Formula  Space group  System  Method  Computed E_gap [eV]  experiment
rhombohedral lanthanum aluminium oxide  R-3c  at 12 GPa  HSE06  5.42  LaAlO3 (R-3c) at ambient pressure: band gap 5.6 eV (single crystal, optical measurement)
trigonal TaSi4C5  P3m1  +1.5% biaxial strain in the (0001) plane, other dimensions held  rev-vdW-DF2  0.00  -
trigonal ScIn2BN4  P3m1  -  PBE  0.78  -
rhombohedral Co3NiSi8  R-3m  -  PW91  0.00  -
zinc-blende ZnS  F-43m  +1.6% biaxial strain in the (001) plane  PBEsol0  3.62  unstrained ZnS (zincblende, F-43m): band gap 3.8 eV (direct)
3C-SiC  F-43m  -1% biaxial strain in the (111) plane  LDA  1.27  unstrained SiC (β, sphalerite, F-43m): band gap 2.3 eV (298 K)
2H-WSSe  -  +4.5% shear strain between [1-100] and [11-20]  HSE06@PBE  1.22  WSSe (P3m1): optical gap 1.84 eV (film, 1 layer, photoluminescence band centre)
hexagonal WMoS4  P-6m2  -1.2% uniaxial strain along [11-20]  GW (G0W0@PBE)  1.16  unstrained WMoS4 (alloy, P63/mmc): band gap 1.4 eV (photoluminescence at ambient conditions)
HfZrSe4  P-4m2  -  GW (G0W0@PBE)  0.75  -
Hg3AsSe4I  -  isolated sheet, +1% biaxial strain in its plane  HSE06@PBE  2.70  -
tetragonal Sr2ZrSnO6  I4/m  +1.5% biaxial strain in the (001) plane  HSE06@PBE  5.84  -
Rb2Mg2SbBi  P4mm  +1% uniaxial strain along [001]  GW (G0W0@PBE)  0.92  -